Calculated properties

Task: estimate the optB86b-vdW result for weissbergite (TlSbS2) (P-1).
Answer: formation enthalpy -0.4 eV/atom

Task: estimate the r²SCAN+rVV10 result for Mn2Al3Si3O11(OH)3 (P2_1/m) (remark: in its own antiferromagnetic order).
Answer: net magnetic moment μ 0.0 Bohr magnetons per atom

Task: estimate the HSE result for Ag3PO4 (P-43n).
Answer: formation enthalpy -1.2 eV/atom
As measured, it has a formation enthalpy of -990 kJ/mol (cubic, 298 K).

Task: estimate the HSE result for LiF.
Answer: calculated direct gap Eg^dir 11.49 eV
Experiment gives it a band gap of 13.6 eV (direct).

Q: What does vdW-DF-cx give for tetragonal FeTe (P4/nmm)?
A: The net magnetic moment μ is 1.0 Bohr magnetons per atom.

Task: estimate the r²SCAN0 result for geikielite (MgTiO3) (R-3).
Answer: calculated energy band gap 6.5 eV
In experiments on it, the band gap is 3.7 eV (298 K).

Task: estimate the HSE06, corrected for spin-orbit coupling result for Pb5(PO4)3Cl (P6_3/m).
Answer: calculated direct gap Eg^dir 4.46 eV

Task: estimate the optB88-vdW result for antifluorite Na2Se (Fm-3m).
Answer: cell length a 6.798 Å
As measured, it has a = 6.81 Å (fluorite, X-ray diffraction).

Q: What does rVV10 give for RbPSe6 (Pca21)?
A: The formation enthalpy is -0.3 eV/atom.

Q: What does r²SCAN0 give for InSb2S4Cl (C2/m)?
A: The calculated direct gap Eg^dir is 3.06 eV.
When it is measured, the band gap is 1.8 eV (UV-vis diffuse reflectance).

Task: estimate the HSE06+D3 result for Zn2MoO4(SeO3) (P21) (remark: D3 may have made this false).
Answer: formation enthalpy -1.5 eV/atom

Q: What does B3LYP give for monoclinic KLuW2O8 (remark: the highest of several in any direction)?
A: The Γ-point LO phonon wavenumber is 943 cm-1.

Q: What does BLYP give for Ba2TiGe2O8 (Cmm2) (remark: of the electrons alone, at long wavelengths)?
A: The refr. index is 1.84 and the linear birefringence is 0.0471.

Task: estimate the AM05 result for Na2ZnGe2Se6 (I4/mcm).
Answer: cell length a 7.895 Å and cell parameter along the c axis 18.784 Å
Experiment gives Na2ZnGe2Se6 (I4/mcm) a = 7.757, c = 18.734 Å (293 K, diffraction).

Task: estimate the rVV10 result for CrOCl (Pmmn).
Answer: formation enthalpy -1.8 eV/atom
As measured, it has a formation enthalpy of -566.47 kJ/mol (298 K).

Q: What does r²SCAN+D3 give for ilmenite-type CoTiO3 (remark: the highest polar mode's)?
A: The νTO(Γ) is 675 cm-1.

Task: estimate the r²SCAN+U result for MnV2O4 (Fd-3m).
Answer: net magnetic moment μ 0.1 Bohr magnetons per atom
Experiment gives it a saturation moment per atom of 0.293 μB (spinel).

Task: estimate the RPBE result for Li3NiCoMnO6 (C2).
Answer: calculated energy band gap 1.0 eV

Q: What does r²SCAN+D3 give for cubanite (CuFe2S3) (Pnma) (remark: D3 may have made this false)?
A: The volume per atom is 18 A^3/atom.
Experimentally, it has a volume of 18.68 Å³/atom (diffraction).

Q: What does HSE06, corrected for spin-orbit coupling give for TlAgTe2 (I-4m2)?
A: The formation enthalpy is 0.0 eV/atom.
Experiment gives it a formation enthalpy of -62.1 kJ/mol (298 K, EMF).

Q: What does revPBE give for post-perovskite CaIrO3?
A: The cell length a is 3.222 Å, the unit-cell edge length b is 9.961 Å and the cell parameter along the c axis is 7.389 Å.
When it is measured, a = 3.143, b = 9.857, c = 7.292 Å (on the paper's own axes).

Task: estimate the r²SCAN result for EuZnGeS4 (Fddd).
Answer: volume per atom 23 A^3/atom
When it is measured, the volume is 23.04 Å³/atom (296 K, diffraction).

Q: What does MS2 give for Ca5(PO4)3F (P63/m)?
A: The bulk modulus K is 92 GPa.
When Ca5(PO4)3F (P63/m) is measured, the bulk modulus is 98 GPa (fluorapatite).

Q: What does HSE06 with spin-orbit coupling give for orthorhombic PdSe2 (on the r2SCAN+rVV10 structure)?
A: The calculated direct gap Eg^dir is 1.24 eV.